In the lab, ZrPtGe (Pnma) shows a volume of 16.91 Å³/atom (295 K, diffraction). PBEsol predicts that ZrPtGe [F-43m] has a volume of 19.2 Å³ per atom.
PBEsol predicts that Bi4PO4I [C2/m] (+1% biaxial strain parallel to (010)) has a volume of 19.5 Å³ per atom.
PBE gives RbC8 [Fddd] (P = 16 GPa) a volume of 11.2 Å³ per atom.
revTPSS gives PbSi2C3 [P3m1] a volume of 12.8 Å³ per atom.
LDA gives Ca4P2O [I4/mmm] a volume of 20.5 Å³ per atom.
PBEsol predicts that Ge3SiO8 [C2/m] (-1.6% uniaxial strain along [001]) has a volume of 9.0 Å³ per atom.
PET-OMat-S (machine-learned potential) gives In2GaAlN4 [Cm] a volume of 13.6 Å³ per atom.
r2SCAN gives SnGe2SiO8 [C2/m] (+0.5% biaxial strain in the (001) plane) a volume of 9.6 Å³ per atom.
When unstrained ZnSe (P63mc) is measured, the volume is 22.39 Å³/atom (diffraction). PBE gives 2H-ZnSe (-1.5% biaxial strain parallel to (0001)) a volume of 23.8 Å³ per atom.
LDA gives BaSnO2S [P4/mmm] (P = 6 GPa) a volume of 16.7 Å³ per atom.
r2SCAN gives BaAlPb [P-6m2] a volume of 33.8 Å³ per atom.
CHGNet 0.3.0 (machine-learned potential) predicts that InGa2N3 [I-4m2] (+2% biaxial strain parallel to (001)) has a volume of 13.1 Å³ per atom.
PBE+U gives MnHg3OF6 [P6_3mc] a volume of 14.7 Å³ per atom.
PET-MAD-S 1.6 (machine-learned potential) predicts that PbCdSeTe [R3m] (-1% biaxial strain parallel to (0001)) has a volume of 28.4 Å³ per atom.
PBEsol predicts that SnWO5 [Pmn2_1] has a volume of 14.3 Å³ per atom.
PBEsol gives Ta2MoC3 [C2/m] a volume of 10.7 Å³ per atom.
Experiment gives Ni3Sb (Pmmn) a volume of 13.02 Å³/atom (diffraction). MACE-MPA-0 (machine-learned potential) gives beta-Ni3Sb a volume of 13.0 Å³ per atom.
MACE-MPA-0 (machine-learned potential) predicts that LiSbZr2O6 [C2/m] has a volume of 17.8 Å³ per atom.
PBE gives ZnMnTe2 [Cm] a volume of 30.7 Å³ per atom.
PBE gives Pb3GeSn2 [Imm2] (+1.5% biaxial strain parallel to (010)) a volume of 39.1 Å³ per atom.
LDA predicts that ordered Cd0.5Zn0.5S0.5Se0.5 [P3m1] (-1% biaxial strain parallel to (0001)) has a volume of 22.3 Å³ per atom.
LDA predicts that Zr2AsN2 [I4/mmm] (P = 2 GPa) has a volume of 15.2 Å³ per atom.
PBE+D3(BJ) predicts that ordered Sb2Se0.5Te2.5 [P1] (+3% biaxial strain parallel to (100)) (remark: doubtful: it relaxed to a cell whose proportions differ from the given one's by over 8%) has a volume of 31.9 Å³ per atom.
PET-OMat-S (machine-learned potential) gives Mg3HgSeTe3 [R3m] a volume of 33.2 Å³ per atom.
PBEsol predicts that InGa5P3As3 [Cm] has a volume of 22.2 Å³ per atom.
PBEsol predicts that B20 RuGe has a volume of 14.1 Å³ per atom.
PBE predicts that CoNi4Si10 [C2/m] (-1% biaxial strain parallel to (001)) has a volume of 13.1 Å³ per atom.
PBEsol gives ordered Y3Sc0.5In0.5N4 [C2/m] (uniaxially strained by +1.5% along [100]) a volume of 13.8 Å³ per atom.
r2SCAN+rVV10 predicts that SbGaSe2Te [R3m] has a volume of 26.6 Å³ per atom.
Experimentally, GaP (F-43m) has a volume of 20.24 Å³/atom (diffraction). GFN1-xTB (tight binding) gives rock-salt GaP [Fm-3m] a volume of 18.7 Å³ per atom.
PBEsol gives ordered Hf0.5Ti0.5Ge [Cmmm] (+1.5% biaxial strain parallel to (100)) a volume of 17.2 Å³ per atom.
PET-OMAD-S+D3(BJ) (machine-learned potential) gives ordered W0.5Mo0.5SSe [P-6m2] (+1.5% biaxial strain parallel to (0001)) a volume of 17.9 Å³ per atom.